| Compound | Symmetry | Case | experiment | Functional | Remark | Result |
|---|---|---|---|---|---|---|
| Hf3ZrS8 | C2/m, No. 12 | under biaxial strain of -1.5% in the (100) plane | - | PBE+D3(BJ) | doubtful | me* 0.48 m_0 |
| Sr2NbSnO6 | P4/mmm, No. 123 | - | - | MACE-MPA-0 (machine-learned potential) | without LO-TO splitting | maximum zone-center phonon frequency (no LO-TO splitting) 607 cm⁻¹ |
| TiSnAs2Te2 | Imm2, No. 44 | - | - | DFT (PBE) | - | cell parameter a 3.661 Å; b 5.656 Å; density ρ 6.590 g/cm3; average nearest-neighbor distance 2.816 Å |
| BaSrHfZrO6 | R-3m | -2% uniaxial strain along [1-100] | - | DFT (PBEsol) | - | volume 14 Å³/atom |
| L12 PtCu3 | - | - | a = 3.717 Å (cubic) | DFT (PBE) | - | density ρ 12.29 g/cm3; average nearest-neighbor distance 2.641 Å; cell parameter a 3.735 Å; mean bond length between the Pt site and its 12 nearest neighbours 2.641 Å |
| Mn2CuAuIn8 | P422, No. 89 | +1% uniaxial deformation along [110] | - | DFT (PBE) | - | cell parameter a 6.801 Å; lattice constant c 5.570 Å; density ρ 8.308 g/cm3; average nearest-neighbor distance 2.824 Å; shortest Mn–neighbor distance in the first coordination shell 2.785 Å; longest Mn–neighbour distance in the first coordination sphere 2.941 Å |
| InGa5As3Sb3 | P3m1 | - | - | PET-OMat-S+D3(BJ) (machine-learned potential) | - | G_VRH 29.81 GPa; Hill-averaged Young's modulus 75.69 GPa; C11 96.33 GPa; C12 39.86 GPa; C13 24.73 GPa; C33 122.3 GPa |
| Sr2CaO3 | P-3m1, No. 164 | under biaxial strain of +1.2% in the (0001) plane | - | DFT (PBE) | - | lattice strain Δd/d0 of the (0001) planes -0.710 % |
| Ag7In3 | P3m1, No. 156 | +0.8% uniaxial deformation along [0001] | - | LDA (VWN) | - | theoretical bandgap 0.0 eV |
| Pb2TiSiO6 | P4/mmm, No. 123 | under 7.5 GPa | - | MACE-MPA-0 (machine-learned potential) | - | volume 11 Å³/atom |
| Pb2TiSnO6 | P4/mmm | - | - | DFT-LDA | doubtful | reciprocal of the direction-averaged inverse hole effective mass 0.513 m_0 |
| CdSnI4 | - | sheet, in the unit cell of PbSnI4 | - | DFT (PBE) | - | theoretical bandgap 2.0 eV |
| ZrSiC2 | Cm, No. 8 | - | - | DFT-LDA | - | theoretical minimum direct energy gap 0.595 eV |
| FePtPdNi | Pmmm, No. 47 | -3.6% biaxial strain in (001), no Poisson relaxation | - | MACE-MPA-0 (machine-learned potential) | - | E_strain 54.95 meV atom⁻¹; average in-plane stress (tensile positive) -20.38 GPa |
| Sr2HfTiO6 | Fm-3m, No. 225 | +2.4% biaxial strain in (001), no Poisson relaxation | - | DFT (PBEsol) | - | me* 0.65 m_0 |
| Ag6CSe | P-6m2, No. 187 | - | - | PET-OMAD-S (machine-learned potential) | without LO-TO splitting | maximum zone-center phonon frequency (no LO-TO splitting) 488 cm⁻¹ |
| Ti2MoNbRu4 | Pmmm, No. 47 | under biaxial strain of -3.6% in the (100) plane | - | PET-MAD-S 1.6 (machine-learned potential) | - | E_strain 34.89 meV atom⁻¹; average in-plane stress (tensile positive) -9.440 GPa |
| Zn2GeSiN4 | Pc | +0.75% biaxial strain in the (001) plane | - | DFT (PBEsol) | - | theoretical bandgap 2.6 eV |
| cubic Laves phase NaAu2 | - | - | - | DFT-LDA | - | ν (Hill average) 0.335; polycrystalline longitudinal sound velocity 3.460 km s⁻¹; polycrystalline shear wave velocity 1.724 km s⁻¹; Debye temperature from elastic wave velocities 214.5 K |
| AlB7As8 | P-6m2 | - | - | PBE+D3(BJ) | - | density ρ 3.832 g/cm3; average nearest-neighbor distance 2.014 Å; cell parameter a 3.488 Å; lattice constant c 28.87 Å; mean bond length between the As site and its 3 nearest neighbours 2.014 Å |
| YNi2Si2 | I4/mmm, No. 139 | in the unit cell of YPd2Si2 | - | DFT (PBEsol) | - | average nearest-neighbor distance 2.523 Å; mean bond length between the Ni site and its 4 nearest neighbours 2.359 Å |
| sphalerite-type cadmium(II) selenide | - | - | - | DFT (PBEsol) | - | energy relative to wurtzite -0.63 meV atom⁻¹ |
| BaVOF4 | Fdd2, No. 43 | - | a = 7.92, b = 27.608, c = 7.375 Å (diffraction, on the paper's own axes) | PBE+U | - | cell parameter a 8.014 Å; b 28.12 Å; lattice constant c 7.504 Å |
| Ba3Ca | Pm-3m, No. 221 | - | - | DFT (PBE) | - | ΔHf 0.0 eV per atom |